Computed values

formula & space group & system & functional & remark & result & experiment \\
\hline
In3BAs4 & Pm & +3% uniaxial strain along [010] & RPBE & - & computed band gap E_g 0.0 eV & - \\
FeCo3 & Pm-3m & - & PBEsol & - & average band velocity magnitude at E_F 2.920 10⁵ m/s; polycrystalline shear modulus in the Voigt-Reuss-Hill approximation 97.59 GPa; modulus of elasticity (Hill average) 255.3 GPa; C44 148.2 GPa; maximum spin magnetic moment on a single atom 2.486 μ_B; transverse elastic wave velocity in the polycrystal 3.269 km s⁻¹ & - \\
GaAl₅P₃As₃ & P3m1 & - & GFN1-xTB (tight binding) & without LO-TO splitting & top zone-centre optical mode 430 1/cm & - \\
Ta₂MoSi₆ & C222 & - & PBEsol & - & volume per atom 14 Å^3/atom & - \\
LiZn3 & P63/mmc & - & r²SCAN & - & volume per atom 14 Å^3/atom & - \\
Sn₂ZrTiO₆ & R3m & - & r²SCAN & doubtful & electron effective mass m* 1.44 m₀ & - \\
Mo₆PbS₈ & R3̄ & -3% biaxial strain in the (0001) plane & PBEsol & - & lattice constant a 8.814 Å; c lattice constant 11.65 Å; ρ 6.605 g/cm³; mean NN distance 2.419 Å; shortest bond length from Mo to its first coordination sphere 2.370 Å; distance from Mo to its farthest first-shell neighbor 2.773 Å & unstrained Mo6PbS8 (R-3): a = 9.198, c = 11.442 Å (diffraction); unstrained Mo6PbS8 (Chevrel, R-3): density = 6.18 g/cm³ \\
rhombohedral Sb & - & -1.5% biaxial strain in the (0001) plane & revPBE+D3(BJ) & - & volume per atom 29 Å^3/atom & unstrained Sb (R-3m): volume = 30.14 Å³/atom (diffraction) \\
TiTaNbN₃ & P3m1 & - & PBEsol & - & volume per atom 10 Å^3/atom & - \\
Mg₂ZrTiO₆ & P4/mmm & - & AM05 & - & C33 341.1 GPa; C44 54.76 GPa & - \\
Y₃MnCo & Pnnm & - & PBE & - & total magnetic moment per atom 0.4 μB/atom & - \\
Ge2SbGaTe5 & P3m1 & -1.6% biaxial strain in the (0001) plane & rev-vdW-DF2 & - & lattice constant a 4.127 Å; c lattice constant 17.06 Å; ρ 6.430 g/cm³; mean NN distance 2.911 Å; shortest bond length from Ge to its first coordination sphere 2.912 Å; distance from Ge to its farthest first-shell neighbor 2.996 Å & - \\
Sn₂SbAuS₅ & P3m1 & - & PBEsol & - & DOS within ~0.2 eV of E_F 0.506 states/eV per atom & - \\
WMo₃S₃Te₅ & Pm & at 1 GPa & vdW-DF & - & hole effective mass m_h* harmonically averaged over directions 1.814 m₀ & - \\
Pb3C2Ge & P3m1 & - & revTPSS & doubtful: it includes the strain energy of another functional's geometry & formation energy per atom 1.1 eV atom⁻¹ & - \\
LaBiGa₂S₆ & P4/mmm & - & TPSS & - & DOS within ~0.2 eV of E_F 0.204 states/eV per atom & - \\
Na3Cu5O4 & Cm & -0.8% biaxial strain in the (001) plane & PBEsol & - & elastic strain energy 0.603 meV/atom & - \\
WN & P6₃mc & - & LDA & - & volume per atom 11 Å^3/atom & WN (P-6m2): volume = 10.23 Å³/atom (diffraction) \\
monoclinic ZrO₂ & P2₁/c & +1.6% biaxial strain in the (010) plane & PBEsol & - & volume per atom 12 Å^3/atom & unstrained ZrO2 (P21/c): volume = 11.73 Å³/atom (298 K, diffraction) \\
CdZnO2 & P4/mmm & - & revTPSS & doubtful: it includes the strain energy of another functional's geometry & formation energy per atom -1.1 eV atom⁻¹ & - \\
Li₂Cu₂NCl & Immm & +1% biaxial strain in the (010) plane & PBEsol & doubtful & hole effective mass m_h* harmonically averaged over directions 1.449 m₀ & - \\
AuMnSi & F-43m & - & PET-OMat-S (machine-learned potential) & without LO-TO splitting & top zone-centre optical mode 222 1/cm & - \\
Nb₂WMoSe₈ & Pmm2 & - & rev-vdW-DF2 & - & volume per atom 21 Å^3/atom & - \\
La₂YLuO₆ & Pm & -1.2% uniaxial strain along [010] & PBE & doubtful & electron effective mass m* 1.28 m₀ & - \\
ReSSe & R3m & - & r²SCAN+D3(BJ) & - & volume per atom 19 Å^3/atom & - \\
KBe₂BO₃F₂ & R3̄c & - & PBEsol & - & lowest Γ-point phonon frequency excluding acoustic modes (imaginary reported as negative) 53.19 1/cm; average ε_∞ 2.221; n_avg (long-wavelength limit, mean over directions) 1.490; birefringence (n_e − n_o) -0.092 & KBe2BO3F2 (R32): refractive index = 1.4044 (at 400 nm, along c), size of the birefringence = 0.08 (single crystal, at 200 nm) \\
Sn3GeC2 & Imm2 & - & PBE & - & ρ 5.808 g/cm³; mean NN distance 2.224 Å; lattice constant a 3.331 Å; lattice constant b 3.546 Å; c lattice constant 21.92 Å; avg. NN distance at the C site (4 neighbors) 2.146 Å & - \\
AlCu & P6̄m2 & - & LDA & - & volume per atom 13 Å^3/atom & AlCu (C2/m): volume = 14.03 Å³/atom (diffraction) \\
MgZn₃O₄ & P3m1 & - & GW (G0W0@PBE) & - & computed band gap E_g 2.5 eV & Mg0.25Zn0.75O (alloy, wurtzite, P63mc): band gap = 3.8 eV (film, 300 K, optical absorption) \\
3R-MoS₂ & R3m & at 6 GPa & optB88-vdW & without LO-TO splitting & top zone-centre optical mode 459 1/cm & MoS2 (P63/mmc) at ambient pressure: highest zone-centre phonon = 470 cm⁻¹ (300 K, infrared reflectivity) \\
GeSi3O8 & C2 & - & PBEsol & - & electron effective mass m* 0.59 m₀ & - \\
spinel ZnCr₂O₄ & - & +2.4% biaxial strain in the (001) plane, other dimensions held & rigid-ion Morse (force field) & not the ground state; without LO-TO splitting & top zone-centre optical mode 789 1/cm & unstrained ZnCr2O4 (cubic spinel, Fd-3m): highest zone-centre phonon = 688 cm⁻¹ (single crystal, 300 K, Raman scattering) \\